DFT results

rhombohedral NaGaIn2Br6 [R-3, no. 148], keeping the NaGaIn2Cl6 lattice by r2SCAN => average nearest-neighbour interatomic distance 2.635 Å, average distance from the Br site to its first coordination shell 2.478 Å
rhombohedral ZnCdSn2O6 [R3, no. 146] by MACE-MPA-0 (machine-learned potential) => polycrystalline shear wave velocity 3.177 km/s, elastic-constant Debye temperature TD 458.2 K
tetragonal MnCo5Pt2 [I4/mmm, no. 139] by PBEsol+DMFT => maximum PM-phase persistent d-shell moment 3.603 μB, largest instantaneous d-shell magnetic moment 3.760 μB
orthorhombic TiW3CN3 [Amm2, no. 38] by PBEsol => electronic density of states near the Fermi level (within about 0.2 eV) 0.301 states/eV per atom, Hill-averaged shear modulus GH 250.2 GPa, E_Hill 614.8 GPa, Poisson's ratio from the Hill-averaged bulk and shear moduli 0.229, polycrystalline longitudinal sound velocity 7.220 km/s, polycrystalline shear wave velocity 4.282 km/s
Ni2CuAl [I4/mmm], -1% biaxial strain in the (001) plane by r2SCAN (remark: without LO-TO splitting) => top zone-centre optical mode 338 cm⁻¹
Hf2VMoGa2 [P-4m2] by LDA (remark: doubtful: it includes the strain energy of another functional's geometry) => alloy formation enthalpy from the P4/nmm parent compounds HfVGa and HfMoGa -30.02 meV per atom
tetragonal Ag2ZnI4 (silver tetraiodozincate) [I-4, no. 82] by SevenNet-0 (machine-learned potential) => heat of formation -0.56 eV/atom
tetragonal Ta2MoW5 [P-4m2, no. 115] by revTPSS => heat of formation -0.10 eV/atom
wurtzite BeO [P63mc] by PBEsol => calculated lowest direct band-gap energy E_dir 7.617 eV; vs measured: band gap 10.6 eV (wurtzite)
orthorhombic CdGa2O4 (cadmium gallate) [Imma, no. 74] by GFN1-xTB (tight binding) => Hill-averaged shear modulus GH 35.25 GPa, E_Hill 93.48 GPa, max. Γ phonon freq. (computed cell) 504.2 cm⁻¹, Poisson's ratio from the Hill-averaged bulk and shear moduli 0.326, polycrystalline longitudinal sound velocity 4.650 km/s, polycrystalline shear wave velocity 2.363 km/s
cubic HfAg2In [F-43m, no. 216] by rMS-RPBEl => V/N 19.2 A^3/atom
tetragonal SrLaYAg [P4mm, no. 99] by PBEsol => min. optical phonon freq. at Γ (imag. as negative) 62.72 cm⁻¹, phonon-limited in-plane resistivity ρab at 300 K 73.46 μΩ-cm, phonon-limited resistivity along the c axis at 300 K 82.87 μΩ-cm, λ 0.491, electronic mean free path ℓ at 300 K 2.922 nm